DFT results

Task: estimate the DFT (LDA) result for ZnSnSb2 in I-42d.
Answer: cell volume per atom 30.1 Å³/atom

Q: What does DFT (r2SCAN) give for rock-salt BaTe in Fm-3m?
A: The cell volume per atom is 44.4 Å³/atom.
In the lab, it shows a volume of 42.62 Å³/atom (diffraction).

Q: What does HSE06+D3 give for InLi in Fd-3m?
A: The cell volume per atom is 18.3 Å³/atom.
Experiment gives InLi (Fd-3m) a volume of 19.53 Å³/atom (diffraction).

Q: What does hybrid DFT (HSE06) give for Ce15B8N25 in R-3c?
A: The cell volume per atom is 12.7 Å³/atom.
Experimentally, Ce15B8N25 (R-3c) has a volume of 13.38 Å³/atom (diffraction).

Q: What does MACE-MPA-0 (a learned potential that was trained on PBE), at its own relaxed structure and not DFT's give for antifluorite dilithium sulfide?
A: The cell volume per atom is 15.7 Å³/atom.
As measured, it has a volume of 15.62 Å³/atom (diffraction).

Q: What does rVV10 give for B9BaLiO15 in R-3c?
A: The cell volume per atom is 11.6 Å³/atom.
In experiments on it, the volume is 11.37 Å³/atom (293 K, diffraction).

Task: estimate the vdW-DF-cx result for AgBiP2S6 in P-1.
Answer: cell volume per atom 21.4 Å³/atom
Measurements on it find a volume of 21.67 Å³/atom (293 K, diffraction).

Q: What does DFT (r2SCAN) give for rock-salt SnTe in Fm-3m?
A: The cell volume per atom is 32.4 Å³/atom.
When SnTe (Fm-3m) is measured, the volume is 31.11 Å³/atom (diffraction).

Task: estimate the r2SCAN0 result for L12 PbPd3.
Answer: cell volume per atom 16.6 Å³/atom
In the lab, PbPd3 (Pm-3m) shows a volume of 16.16 Å³/atom (diffraction).

Q: What does rev-vdW-DF2 give for PtTe in R-3m?
A: The cell volume per atom is 23.2 Å³/atom.
When it is measured, the volume is 22.65 Å³/atom (diffraction).

Task: estimate the vdW-DF-cx result for AlO8Te2V in P21/c.
Answer: cell volume per atom 12.7 Å³/atom
In the lab, it shows a volume of 13.05 Å³/atom (298 K, diffraction).

Q: What does AFQMC give for wolframite-type magnesium wolframate in P2/c (structure from r2SCAN relaxation) (remark: in a supercell of 12 atoms, carried to the infinite crystal by the RPA)?
A: The cell volume per atom is 10.9 Å³/atom.
Measurements on it find a volume of 10.98 Å³/atom (diffraction).

Task: estimate the r2SCAN0 result for B2 GaRh in Pm-3m.
Answer: cell volume per atom 13.2 Å³/atom
When it is measured, the volume is 13.55 Å³/atom (diffraction).

Task: estimate the hybrid DFT (HSE06) result for AlOCl in Pmmn.
Answer: cell volume per atom 16.9 Å³/atom
Experiment gives it a volume of 16.71 Å³/atom (diffraction).

Q: What does r2SCANh give for B2 OsTi?
A: The cell volume per atom is 14.6 Å³/atom.
In the lab, OsTi (Pm-3m) shows a volume of 14.47 Å³/atom (diffraction).

Q: What does r2SCAN+D3 give for Ba2GdInTe5 in Cmc21?
A: The cell volume per atom is 36.5 Å³/atom.
As measured, it has a volume of 35.32 Å³/atom (153 K, diffraction).

Task: estimate the revPBE result for LiSrBO3 in P21/c.
Answer: cell volume per atom 12.6 Å³/atom
In the lab, it shows a volume of 11.64 Å³/atom (diffraction).

Q: What does DFT (r2SCAN) give for K2Sn2S5 in C2/c?
A: The cell volume per atom is 26.9 Å³/atom.

Task: estimate the rVV10 result for cubic niobium stannide.
Answer: cell volume per atom 19.2 Å³/atom
Measurements on it find a volume of 18.42 Å³/atom (diffraction).

Task: estimate the RPBE result for zircon-type yttrium chromate(V).
Answer: cell volume per atom 13.9 Å³/atom
Experiment gives it a volume of 13.17 Å³/atom (diffraction).

Q: What does optB86b-vdW give for scheelite zirconium orthogermanate?
A: The cell volume per atom is 10.6 Å³/atom.
As measured, it has a volume of 10.41 Å³/atom (diffraction).

Q: What does DFT (PBE) give for L21 GaHfNi2?
A: The cell volume per atom is 14.1 Å³/atom.
Experimentally, it has a volume of 13.81 Å³/atom (diffraction).

Task: estimate the MS2 result for Heusler GaMnRu2.
Answer: cell volume per atom 12.9 Å³/atom

Task: estimate the r2SCAN0 result for sulvanite (Cu3S4V).
Answer: cell volume per atom 19.9 Å³/atom
In the lab, it shows a volume of 19.59 Å³/atom (diffraction).

Task: estimate the DFT (r2SCAN) result for Cd2Sb2Sr in P-3m1.
Answer: cell volume per atom 30.8 Å³/atom
In the lab, Cd2Sb2Sr (P-3m1) shows a volume of 30.04 Å³/atom (diffraction).

Q: What does r2SCAN+D3 give for uranium trisilicide (USi3) in Pm-3m?
A: The cell volume per atom is 16.0 Å³/atom.
In experiments on it, the volume is 16.36 Å³/atom (diffraction).

Task: estimate the rev-vdW-DF2 result for BaSn2S5 in Pccn.
Answer: cell volume per atom 25.4 Å³/atom
In experiments on it, the volume is 25.21 Å³/atom (293 K, diffraction).

Task: estimate the rVV10 result for zinc indium telluride (ZnIn2Te4) in I-4.
Answer: cell volume per atom 35.0 Å³/atom

Q: What does DFT (PBEsol) give for CePt in Cmcm?
A: The cell volume per atom is 22.5 Å³/atom.
In the lab, it shows a volume of 23.78 Å³/atom (diffraction).

Q: What does OFR2 give for CdGe2Na2Se6 in Cc?
A: The cell volume per atom is 26.9 Å³/atom.
Measurements on CdGe2Na2Se6 (Cc) find a volume of 27.11 Å³/atom (296 K, diffraction).

Q: What does PBE+D3 give for uranium diarsenide (UAs2) in P4/nmm?
A: The cell volume per atom is 20.3 Å³/atom.
In experiments on it, the volume is 21.15 Å³/atom (diffraction).

Q: What does PBE+D3 give for skutterudite rhodium triarsenide?
A: The cell volume per atom is 19.0 Å³/atom.
In the lab, it shows a volume of 18.86 Å³/atom (diffraction).